First-principles data

We ran DFT-HSE06 on BiCdS2Cl (space group Pnma) and found that its theoretical band gap is 2.82 eV.
We ran DFT-HSE06 on defect pyrochlore RbFe2F6 and found that its theoretical band gap is 0.00 eV.
We ran DFT-HSE06 on Ba2BiInSe5 (space group Cmc21) and found that its theoretical band gap is 1.81 eV. In the lab, it shows a band gap of 1.4 eV.
When Tl2P2S6 (space group Immm) is calculated with r2SCANh, the theoretical band gap is 2.69 eV.
We ran DFT-r2SCAN on SrLuMn4P4 (space group P4/mmm) and found that its theoretical band gap is 0.00 eV.
When Na2CdO2 (space group Iba2) is calculated with DFT-r2SCAN, the theoretical band gap is 1.39 eV.
We ran r2SCAN+U on FeAuF6 (space group I4/m) and found that its theoretical band gap is 1.10 eV.
When Na2FeAuF6 (space group I4/mmm) is calculated with r2SCAN+U, the theoretical band gap is 1.42 eV.
We ran DFT-PBE on Cs2HfTe3 (space group Cmcm) (NSP calculation) and found that its theoretical band gap is 0.99 eV.
We ran DFT-r2SCAN on MnCo4Ni (space group P-3m1) and found that its theoretical band gap is 0.00 eV.
When RaThBr6 (space group R-3) is calculated with DFT-HSE06, the theoretical band gap is 4.96 eV.
We ran an optimally tuned hybrid with spin-orbit coupling on Ba2GaTaO6 (space group Fm-3m) and found that its theoretical band gap is 5.98 eV.
We ran r2SCAN+rVV10 on CaBePCl (space group P-3m1) and found that its theoretical band gap is 1.65 eV.
We ran r2SCAN+rVV10 on 2H-LiNbS2 and found that its theoretical band gap is 0.81 eV.
When ZrCrP (space group Pnma) is calculated with DFT-PBE, the theoretical band gap is 0.00 eV.
When Au4P2S6 (space group P1) is calculated with DFT-HSE06, the theoretical band gap is 2.20 eV.
When Cu2Sb (space group P4/nmm) is calculated with DFT-PBE, the theoretical band gap is 0.00 eV. In experiments on it, the band gap is 0 eV (a metal, no gap).
We ran DFT-HSE06 on PbHgF8 (space group P-1) and found that its theoretical band gap is 1.21 eV.
When Pb2HgCrO6 (space group P-1) (no spin) is calculated with DFT-r2SCAN, the theoretical band gap is 2.10 eV.
We ran DFT-HSE06 on PrSF (space group P4/nmm) (remark: 4f levels left out) and found that its theoretical band gap is 2.08 eV. In the lab, it shows an optical gap of 2.6 eV (tetragonal, PbFCl type, diffuse reflectance).
When Bi2AlSe2BrCl4 (space group P-1) is calculated with r2SCAN+rVV10, the theoretical band gap is 1.47 eV.
We ran DFT-r2SCAN on Cs3Au2I (space group Cmmm) and found that its theoretical band gap is 2.22 eV.
When LiMg2AlO4 (space group Fmmm) is calculated with DFT-HSE06, the theoretical band gap is 7.15 eV.
We ran DFT-HSE06 on Li2MnTeO6 (space group P-31c) and found that its theoretical band gap is 4.51 eV.
We ran DFT-r2SCAN on MgZrS2 (space group P63/mmc) (no spin) and found that its theoretical band gap is 0.33 eV.
We ran r2SCAN+D4 on ZrI3 (space group C2/m) and found that its theoretical band gap is 0.42 eV.
We ran DFT-HSE06 on Ba2(NO3)(OH)3 (space group P-62m) and found that its theoretical band gap is 4.81 eV.
When Mn3O5 (space group P2/c) is calculated with r2SCAN+U, the theoretical band gap is 0.06 eV.
When SrTaO2N (space group P4/mbm) is calculated with DD-r2SCANH with spin-orbit coupling, the theoretical band gap is 1.70 eV. When SrTaO2N (alloy, I4/mcm) is measured, the band gap is 2.11 eV.
We ran DD-r2SCANH with spin-orbit coupling on Al3RhO6 (space group R3) and found that its theoretical band gap is 5.45 eV.
When SrCuSb (space group P6_3/mmc) is calculated with DFT-HSE06, the theoretical band gap is 0.40 eV.
When Sr2SiSe4 (space group Pnma) is calculated with HSEsol, the theoretical band gap is 3.36 eV.